Simulation summary

* Pb7Bi4Se13 in C2/m, on the r2SCAN+rVV10 structure: r²SCANh calculated energy gap 1.15 eV; vs measured: band gap 0.29 eV (monoclinic)
* monoclinic ZnCs₂Ge₃S₈ in No. 14: r2SCAN (remark: it relaxed far from the starting structure) calculated energy gap 2.54 eV; vs measured: ZnCs2Ge3S8 (phase not stated): band gap 3.32 eV
* orthorhombic BaV₂O₈Se in No. 62, on the r2SCAN structure: PBE0 calculated energy gap 4.00 eV; vs measured: band gap 2.13 eV (powder, UV-vis diffuse reflectance)
* orthorhombic BeSiN2 in Pna21: HSE06 calculated energy gap 6.49 eV
* In2BP3O12 in P63/m, on the r2SCAN structure: G₀W₀@r²SCAN calculated energy gap 7.49 eV
* CsHoZnTe3 in Cmcm, on the r2SCAN+rVV10 structure: DD-RSH-CAM (remark: 4f levels left out) calculated energy gap 2.43 eV; vs measured: band gap 2.12 eV (approximate value)
* tetragonal CaC₂ in No. 139: HSE06 calculated energy gap 2.66 eV
* tetragonal CdSr₂Ge₂OS₆ in No. 113, on the r2SCAN structure: HISS calculated energy gap 4.17 eV; vs measured: band gap 3.13 eV (powder, 295 K, diffuse reflectance)